DFT results

Q: What does AM05 give for PtAuSn6Bi2 (C2)?
A: The calculated E_gap is 0.00 eV.

Task: estimate the AM05 result for trigonal As₂In₄PSb (#156) (P3m1 order with 30% unlike pairs).
Answer: calculated E_gap 0.00 eV

Q: What does LDA (VWN) give for 1T-HfS₂ (#164)?
A: The calculated E_gap is 0.68 eV.
When it is measured, the band gap is 1.96 eV (1T octahedral layered).

Task: estimate the MS2 result for a sheet of MoSe₂Te₂Ti.
Answer: calculated E_gap 0.00 eV

Q: What does DFT (PBEsol) give for alpha-NiS (started as P63/mmc)?
A: The calculated E_gap is 0.00 eV.
In the lab, it shows a band gap of 0.15 eV (hexagonal NiAs-type, low-temperature phase, single crystal, optical reflectivity).

Q: What does rVV10 give for alpha-GeSe (-1% biaxial strain in the (100) plane)?
A: The calculated E_gap is 0.62 eV.
As measured, unstrained GeSe (Pnma) has a band gap of 1.2 eV (optical).

Task: estimate the DFT (PBEsol) result for trigonal CdCu₂O₄Sn (#162).
Answer: calculated E_gap 0.00 eV

Task: estimate the LDA (VWN) result for orthorhombic BrClN₂Zr₂ (#25).
Answer: calculated E_gap 1.74 eV

Task: estimate the LDA (VWN) result for rhombohedral AlBiO₃ (#160).
Answer: calculated E_gap 2.45 eV

Q: What does DFT (r2SCAN) give for LaYAl2O6 (R32) (+3.6% uniaxial strain along [11-20]) (remark: doubtful: the cells may differ in a second way, such as a distortion that only some of them made, so their differences needn't come from the stated change)?
A: The calculated E_gap is 4.86 eV.

Q: What does DFT (PBEsol) give for TiHf2NbO8 (C2/m)?
A: The calculated E_gap is 0.00 eV.

Task: estimate the DFT-LDA result for monoclinic NaO₄Zn (#10) (-0.75% uniaxial strain along [010]).
Answer: calculated E_gap 0.00 eV